Simulation summary

At the DFT (PBEsol) level, Fe5Co4Pt [P4/mmm] shows an a of 2.752 angstrom and a unit-cell parameter c of 15.11 angstrom. According to DFT (PBE), ordered Hf0.5Zr0.25Ti0.25O2 [#35] has an a of 6.815 angstrom, a b of 6.833 angstrom, a unit-cell parameter c of 6.365 angstrom, a volumetric mass density of 6.993 g/cm³, an average nearest-neighbor distance of 2.037 angstrom and a minimum atomic pair distance r_min of 1.993 angstrom. At the DFT (PBEsol) level, Zn substituting for Ga (site 2 of 2) in Ga3AlAs4 [Pmm2] (1 in 12) shows an a of 4.017 angstrom, a b of 8.035 angstrom, a unit-cell parameter c of 5.683 angstrom, an average nearest-neighbor distance at the 4-coordinate dopant site of 2.426 angstrom and a volume change per atom of -0.366 %. At the DFT (PBEsol) level, an O-on-N substitution (ON) (next to 1 Mg and 3 Sn) in SnMgN2 [#156] (5.56% O doping) shows an a of 3.438 angstrom, a unit-cell parameter c of 5.528 angstrom, an average nearest-neighbor distance at the 4-coordinate dopant site of 2.189 angstrom and a volume change per atom of 0.810 %. According to DFT (PBE), Ti substituting for Sc (site 1 of 3) in YSc2N3 [C2/m] (1 in 8) has an a of 16.98 angstrom, a b of 3.266 angstrom, a unit-cell parameter c of 5.671 angstrom, an average nearest-neighbor distance at the 6-coordinate dopant site of 2.216 angstrom and a volume change per atom of -1.824 %. In the lab, CaSi (Cmcm) shows a = 4.59, b = 10.795, c = 3.91 Å (diffraction, on the paper's own axes). At the DFT (PBEsol) level, CrB-type CaSi [#63] shows an a of 4.480 angstrom, a b of 10.65 angstrom and a unit-cell parameter c of 3.867 angstrom. At the r2SCAN+D3(BJ) level, As substituting for S in MoSTe [R3m] (25% As) shows an a of 3.395 angstrom, a unit-cell parameter c of 18.92 angstrom, an average nearest-neighbor distance at the 3-coordinate dopant site of 2.519 angstrom and a volume change per atom of -0.479 %. According to DFT (PBEsol), Zn3HgS2Te2 [P3m1] has an a of 4.133 angstrom and a unit-cell parameter c of 13.56 angstrom.